MACE-MPA-0 (machine-learned potential) gives N-melilite La2Si3N4O3 a volume per atom of 13.1 Å3/atom.
LDA predicts that Pb4SSeTe2 (C2/m) (remark: doubtful) has an electron effective mass of 0.10 m_0.
MACE-MPA-0+D3(BJ) (machine-learned potential) gives hexagonal Gd2O3 (P-3m1) a lowest zone-center optical phonon frequency (negative if imaginary) of 96.23 cm-1.
EAM (force field) predicts that FePtNi4 (No. 156) (+1% isotropic strain within the (0001) plane) has an elastic strain energy of 2.274 meV/atom and an average in-plane stress (tensile positive) of 3.055 GPa.
PET-OMAD-S (machine-learned potential) gives corderoite (Hg3S2Cl2) (under 4 GPa pressure) a lowest zone-center optical phonon frequency (negative if imaginary) of 27.83 cm-1.
PBE gives YScInN3 (I4mm) (+1.5% biaxial strain in the (110) plane) an elastic strain energy of 4.949 meV/atom and an average in-plane stress (tensile positive) of 3.954 GPa.
PBEsol gives ordered Ca0.5Sr0.5TiO3 (No. 123) a volume per atom of 11.6 Å3/atom.
MACE-MPA-0 (machine-learned potential) predicts that magnesium tin nitride (No. 156) (at the lattice parameters of MgGeN2) has a VRH shear modulus G of 44.78 GPa, an aggregate Young's modulus Y (VRH) of 126.6 GPa, an elastic stiffness constant C11 of 333.8 GPa, an elastic stiffness constant C12 of 239.7 GPa, an elastic stiffness constant C13 of 192.6 GPa and an elastic stiffness constant C33 of 308.6 GPa.
PBE predicts that LaTiO3 (P-3m1) (at 5 GPa) has a volume per atom of 12.9 Å3/atom. As measured, LaTiO3 (Pm-3m) at ambient pressure has a volume of 12.05 Å³/atom (diffraction).
PBEsol gives NaBaCePO6 (F-43m) a mass density of 5.669 g/cm^3, a mean distance to the closest neighbouring atom of 2.006 Å, an a-axis lattice constant of 7.941 Å and a P-site bond length averaged over the 6 nearest neighbours of 1.741 Å.
PBEsol gives CuCd3Zn4O8 (Cm) a volume per atom of 13.1 Å3/atom.
vdW-DF-cx gives CoFe7N2 (No. 123) a calculated energy gap of 0.00 eV.
PBE predicts that TaCoNiAl (P4mm) has a basal-plane resistivity scaling figure of merit (ρ_0λ) of 7.233 10⁻¹⁶ Ω m² and a ρλ along the c-axis of 19.04 10⁻¹⁶ Ω m².
PET-OMat-S (machine-learned potential) gives PdNiGeSi (No. 6) (uniaxially strained by -3% along [100]) an elastic strain energy of 3.588 meV/atom and a longitudinal stress in uniaxial tension (+) or compression (−) of -2.694 GPa.
LDA gives ordered Ga0.4Al0.6P0.4As0.6 (No. 160) (under uniaxial strain of +3% in the [1-100] direction, other dimensions fixed) an electron effective mass of 0.10 m_0.
PBE gives AgCuCoSn (F-43m) a volume per atom of 15.5 Å3/atom.
rev-vdW-DF2 predicts that PtZnO2 (No. 129) (-2.25% equibiaxial strain in (001), other strain components zero) has a mean distance to the closest neighbouring atom of 2.028 Å, a minimum first-shell distance around O of 2.011 Å and a longest O–X distance (X = first-shell neighbor) of 2.079 Å.
PBE+U gives K2Cr2Al2O7 (No. 164) a volume per atom of 20.1 Å3/atom.
PBE0@PBE predicts that ordered NaTa0.5Nb0.5O3 (No. 146) ([1-100], [0001] shear strain component = +0.75%) (remark: doubtful: the k-points may have missed a band edge, or a crossing of bands) has a calculated energy gap of 7.02 eV.
HSE06 gives ordered ZnSe0.5S0.5 (No. 115) (+1% isotropic strain within the (001) plane) a calculated smallest direct gap of 2.491 eV.
MACE-MPA-0 (machine-learned potential) predicts that beta-disilver telluride (-1.5% isotropic strain within the (010) plane) has a volume per atom of 23.2 Å3/atom. Experiment gives unstrained Ag2Te (P21/c) a volume of 22.61 Å³/atom (diffraction).
PBEsol predicts that Li4MnCo3O8 (No. 166) (remark: doubtful) has a D(E) averaged from about 0.4 eV below to about 0.4 eV above E_F of 0.294 states/eV per atom.
PBE gives SnSi2Ge3 (Cc) a volume per atom of 24.2 Å3/atom.
PBE+D3(BJ) predicts that Hg4GaVO8 (No. 22) ([001], [010] shear strain component = +5.4%) (remark: doubtful: the differences between the cells may be largely numerical noise or rounding) has a hole effective mass m_h* harmonically averaged over directions of 2.786 m_0.